First-principles data

| Compound | Symmetry | Method | Remark | V/N [Å³ per atom] | experiment |
|---|---|---|---|---|---|
| LaAl3O6 | No. 15 | r2SCAN+D3(BJ)-ATM | - | 13 | - |
| MgCdZn3Te5 | No. 160 | PET-OMat-S+D3(BJ) (machine-learned potential) | - | 30 | - |
| Ti4HF7 | No. 215 | SevenNet-0 (machine-learned potential) | - | 11 | - |
| Sc3SnO | P4/mbm | PBEsol | - | 17 | - |
| Na4BaAs2 | R-3m | r2SCAN | - | 27 | - |
| Co2AlGe2 | No. 164 | r2SCAN | - | 13 | - |
| Rb2PdI6 | I4/m | PBEsol | doubtful: it relaxed to a cell whose proportions differ from the given one's by over 8% | 37 | Rb2PdI6 (Fm-3m): volume = 38.87 Å³/atom (diffraction) |
| AgInSnSe4 | Imma | PBEsol | - | 25 | - |
| LaYRuPd | F-43m | r2SCAN+SOC | - | 22 | - |
| Sr6TiO8 | No. 225 | rigid-ion Morse (force field) | - | 17 | - |
| KInO2 | No. 194 | MACE-MPA-0+D3(BJ) (machine-learned potential) | - | 15 | - |
| MgLa6Sn | P4/mmm | r2SCAN | - | 33 | - |
| VCrFe5 | No. 107 | PBEsol | - | 11 | - |
| Zr6Al2P | No. 189 | MACE-MPA-0 (machine-learned potential) | - | 20 | - |
| Zr4InC2S | No. 187 | r2SCAN+D3(BJ) | - | 17 | - |
| Mg2PbCu2In2 | No. 12 | PBEsol | - | 20 | - |